HSE12 gives a neutral Ni vacancy (site 3 of 3) in Co3Ni5 (P2/m) (32-atom cell) (remark: doubtful: the cells may be in different spin or electronic states, so their differences needn't come from the stated change) a DOS near E_F (about ±0.4 eV) of 0.206 states/eV per atom, a spin polarization near E_F of -8.28 %, a total spin moment per cell of 41.01 Bohr magnetons and a largest local magnetic moment (spin contribution) of 2.271 Bohr magnetons.
GGA-PBEsol predicts that VPd2NiGe2 (001) (P-4m2) (13.3 Å thick) has a DOS near E_F (about ±0.2 eV) of 0.846 states/eV per atom, a spin polarization near E_F of 3.93 % and a largest local magnetic moment (spin contribution) of 1.355 Bohr magnetons.
GGA-PBEsol predicts that Y2Ag2Sn (P4/mbm) has a compression modulus of 79 GPa.
r²SCAN gives Ti3Ge (010) (Cmcm) (9.1 Å thick) a computed bandgap of 0.00 eV.
r²SCAN predicts that a neutral yttrium-site vacancy (20-fold site) in Y3Ir7Ni2 (C2/m) (36 atoms per supercell) has a DOS near E_F (about ±0.4 eV) of 0.844 states/eV per atom.
AM05 gives platinum substituting for nickel in half-Heusler ZrNiBi (sublattice concentration 1/8) (remark: doubtful: it includes the strain energy of another functional's geometry) a ΔE_sub of -0.46 eV.
BEEF-vdW gives Ag2Nb3Se6Te (Amm2) a DOS near E_F (about ±0.4 eV) of 0.422 states/eV per atom.
optB86b-vdW gives Ir2AuSi2 (I4/mmm) a DOS near E_F (about ±0.4 eV) of 0.208 states/eV per atom.
GGA-PBEsol predicts that WPd3 (Pmmn) has a mean atomic volume of 14.6 Å^3/atom.
Experimentally, Ga0.75Al0.25As (alloy, F-43m) has a band gap of 1.81 eV (film, 300 K, direct, reflectivity). DFT-LDA gives carbon substituting for arsenic (site 1 of 4) in ordered Ga0.75Al0.25As (P3m1) (sublattice concentration 1/16) a computed largest energy gap near the Fermi level of 0.350 eV and a computed HOMO-LUMO gap of 0.000 eV.
HSE gives a sheet of PtSe2 (R-3m) (3 layers) a conduction band minimum below the vacuum level of 4.45 eV.
GGA-PBEsol gives yttrium substituting for tin in hexagonal Ni3Sn (sublattice concentration 1/6) a DOS near E_F (about ±0.4 eV) of 0.859 states/eV per atom.
PBEsol+DMFT predicts that Hf substituting for Y in cubic Laves phase YCo2 (Fd-3m) (1 in 8) has a largest persistent d-electron local moment in the paramagnet of 0.386 Bohr magnetons and a highest instantaneous on-site magnetic moment of the d electrons of 1.508 Bohr magnetons.
HSE predicts that Ru3B (110) (Cmcm) (8.0 Å thick) has a DOS near E_F (about ±0.2 eV) of 0.718 states/eV per atom.
In the lab, Ba3SrNb2O9 (P63/mmc) shows a volume of 16.33 Å³/atom (diffraction). r²SCAN predicts that Ba3SrNb2O9 (P-3m1) has a mean atomic volume of 15.7 Å^3/atom.
GGA-PBEsol gives Fe2ZnAl (I-4m2) a computed bandgap of 0.00 eV.